{"formula": "tetragonal O6PbSn2Sr", "sg": "I-42m", "xc": "MACE-MPA-0 (machine-learned potential)", "cell volume per atom [Å³ per atom]": 13.8}
{"formula": "orthorhombic IrLaPd", "sg": "Imma", "case": "+1.5% (001) biaxial strain", "xc": "r2SCAN", "cell volume per atom [Å³ per atom]": 19.5}
{"formula": "monoclinic GeSi8Sn3", "sg": "Cm", "case": "uniaxial strain ε = -1.5% along [001]", "xc": "r2SCAN", "cell volume per atom [Å³ per atom]": 25.1}
{"formula": "rutile molybdenum dioxide", "case": "-0.75% (110) biaxial strain", "xc": "r2SCAN", "cell volume per atom [Å³ per atom]": 11.3, "measured": "unstrained MoO2 (P42/mnm): volume 11.02 Å³/atom (diffraction)"}
{"formula": "tetragonal FeHf2Si2", "sg": "P4/mbm", "xc": "PBEsol", "cell volume per atom [Å³ per atom]": 15.2}
{"formula": "tetragonal AlFO4Sr3", "sg": "I4/mcm", "xc": "SevenNet-l3i5 (machine-learned potential)", "cell volume per atom [Å³ per atom]": 14.6}
{"formula": "trigonal LaP2Pt2Sr", "sg": "P-3m1", "case": "-1% (0001) biaxial strain", "xc": "r2SCAN", "cell volume per atom [Å³ per atom]": 21.3}
{"formula": "C6H16CoN10O8", "sg": "P-1", "case": "+1.2% biaxial strain in the (001) plane", "xc": "PET-OMat-S+D3(BJ) (machine-learned potential)", "cell volume per atom [Å³ per atom]": 8.8, "measured": "unstrained C6H16CoN10O8 (P-1): volume 8.76 Å³/atom (193 K, diffraction)"}